A (010)-oriented surface of Rh8ZnGeSi2 (Pm, #6) was studied in r2SCAN, where its γ_surf equals 2.04 J/m².

Within G₀W₀@r²SCAN, with spin-orbit coupling where it matters, averaged at 300 K, over all directions, Ge3SiO8 (Cmmm, #65) is found to have a ⟨mh*⟩ (G₀W₀) of 1.36 m₀.

Within r2SCAN, BaZrSi3O9 (P-6c2, #188) is found to have an atomic volume of 14.3 Å³ per atom.

Within HSE06, paraelectric LiTaO3 is found to have a calculated minimum vertical gap between the valence and conduction bands of 4.89 eV. In the lab, LiTaO3 (R3c) shows a smallest direct gap of 4.9 eV (298 K).

Within r²SCAN+rVV10, YSi3O (P-3m1) is found to have a theoretical density of 3.44 g/cm^3, an energy above the convex hull of competing phases of 22 meV per atom and a cohesive energy of 5.75 eV per atom.

Within r2SCAN, a (11-20)-oriented surface of ZnInPTe (R3m, #160) is found to have a γ_surf of 0.51 J/m².

wurtzite InN (P6_3mc, #186) (temperature: 300, grain: 20) was studied in Boltzmann equation in r²SCAN+rVV10 (remark: without scattering by electrons), where its orientation-averaged phonon thermal conductivity at room temperature from r²SCAN Boltzmann transport calculations equals 117.74 W m-1 K-1, its minimum principal component of κph(300 K) from the BTE at the r²SCAN level equals 113.36 W m-1 K-1, its ratio of κL in the most conductive direction to that in the least conductive at room temperature (Boltzmann transport, r²SCAN) equals 1.12 and its r²SCAN+rVV10 κl,avg at room temperature and grain size d = 20 nm equals 13.28 W m-1 K-1. Measurements on it find a thermal conductivity of 120 W/(m K) (295 K).

SrCaVMoO6 (C2/c, #15) was studied in r2SCAN, where its K0 equals 180 GPa.